Simulation summary

## Ti5Sn4(10-12) (P63/mcm)
r2SCAN results
WF: 3.94 eV

## CrZr24W7N48 (Cm)
r2SCAN results
bulk elastic modulus: 188 GPa

## L10 CoPt(101) (P4/mmm)
RPBE results
energy of oxygen adsorption with the revised Perdew–Burke–Ernzerhof (RPBE) functional: 0.655 eV

## Pt6Cu5In(100) (P2/m)
r2SCAN results
S adsorption energy (r2SCAN): -1.79 eV

## Mn2Ni5Ge (Pbam)
r2SCAN results
rigidity modulus: 79 GPa
Young's modulus: 206 GPa

## CuAlTe2 (I-42d)
r2SCAN+rVV10 results
elongation of the Wulff polyhedron: 1.178
flatness of the crystal's equilibrium form: 1
dominant facet family's share of the equilibrium crystal shape (ECS) area: 44 %
Wulff-averaged surface energy: 0.55 J/m²
5 nm particle formation energy: -0.276 eV per atom
sphericity of the Wulff shape: 0.93

## K2Ga4O7 (P21/c)
r2SCAN+rVV10 results
bulk elastic modulus: 63 GPa

## Tm2MgTiO6 (P21/c)
derived from HSE06, and from the study of doping limits (r2SCAN, against HSE06's band edges) results
separation of the n-type and p-type Fermi-level pinning energies: 2.73 eV

## HfZrO(101) (P21/c)
r2SCAN results
surface energy per unit area: 2.08 J/m²

## ScGa3O6 (R3)
r2SCAN+U results
bulk elastic modulus: 216 GPa

## Ca26Hg(O2)27 (I4/mmm)
r2SCAN results
total magnetic moment per atom: 0.00 μ_B/atom

## ZnIn2SnP4 (I-42m), point defect Pd_In
r2SCAN, against HSE06's band edges results
donor ionization energy: 1.18 eV
energy of the defect's acceptor level (E_VBM = 0): 0.68 eV
deepest defect transition level, from the nearer of the VBM and CBM: 0.68 eV
photon energy ħω_max at the maximum of the defect emission band: 0.62 eV
classical capture barrier: 0.58 eV

## Y4Se7 (P-4b2)
optB86b-vdW results
density: 5.75 g/cm³
E_hull (compound itself excluded from the hull): 10 meV atom⁻¹
total density of states (TDOS) at EF: 0.10 per eV per atom

## Cu2Ga2Se3S (C2)
r2SCAN results
computed bandgap energy: 0.73 eV
lab value: CuGaS0.5Se1.5 (alloy, I-42d): band gap = 1.87 eV (experimental value quoted from Samanta)

## VZnGa2(111) (P4/mmm)
r2SCAN+rVV10 results
WF: 4.56 eV

## Cs2GeTe4 (Pnma)
r2SCAN results
total magnetic moment per atom: 0.00 μ_B/atom